[HSE06] C2H12B2N2 (P21/c): calculated band gap = 7.61 eV
[HSE06] MgZnHg2SeTe3 (Pmm2): calculated band gap = 1.04 eV
[B1WC] fcc Ar (Fm-3m): calculated band gap = 10.28 eV; vs measured: band gap 14.16 eV (solid, 4.2 K, exciton absorption series limit)
[optPBE-vdW] CdP2 (R3m): calculated band gap = 0.00 eV; vs measured: CdP2 (P43212): band gap 2.06 eV (single crystal, 300 K)
[LDA (VWN)] MnIr2Ge (Fm-3m), on the lattice of ZnIr2Ge: calculated band gap = 0.00 eV
[HSE06] Co4NiCu5 (P3m1): calculated band gap = 0.00 eV
[HSE06] CaCdPH (P63mc), +2% biaxial strain in the (0001) plane: calculated band gap = 1.96 eV
[r2SCAN] KNaSrCaCl6 (R3), on the lattice of KNaSrCaBr6: calculated band gap = 5.65 eV
[DSH] C4H9PO4Se (Pc): calculated band gap = 6.96 eV
[PBEsol+SOC] Rb2Sc2Bi2Se (I4/mmm): calculated band gap = 0.00 eV
[r2SCAN0] AgGaSe2 (P42/m), on the lattice of AgAlSe2: calculated band gap = 4.24 eV; vs measured: unstrained AgGaSe2 (I-42d): band gap 1.8 eV (powder, optical band gap)
[HSE06] PbMgSe2 (Pmc21), on the lattice of PbCdSe2: calculated band gap = 2.50 eV
[r2SCAN] Tl2InBi3 (P4/mmm): calculated band gap = 0.00 eV
[r2SCAN] Ca2NiI (P21/m): calculated band gap = 0.00 eV
[rVV10] PtNi3Se6 (R3): calculated band gap = 0.00 eV
[HSEsol] MgIrSn2 (Cmcm): calculated band gap = 0.00 eV
[LC-ωPBE] MgBe2S3 (Cc): calculated band gap = 8.92 eV
[SCAN0] GaAl3SbAs3 (P3m1): calculated band gap = 1.48 eV
[HSE06] CaZn2Si2 (I4/mmm), on the lattice of CaAu2Si2: calculated band gap = 0.00 eV
[HSE06] wurtzite ZnTe (P63mc): calculated band gap = 2.18 eV; vs measured: ZnTe (P63mc): band gap 2.3 eV (nanostructure, micro-photoluminescence of single nanowires at room temperature)
[WC] NbZn2 (I4/mmm): calculated band gap = 0.00 eV
[HSE06] Ru5Au (P4/mmm), on the lattice of Pt5Au: calculated band gap = 0.00 eV
[rev-vdW-DF2] InSbSSe2 (P3m1): calculated band gap = 0.32 eV
[PBEsol+DMFT] Fe14CoCd (Cmmm): calculated band gap = 0.00 eV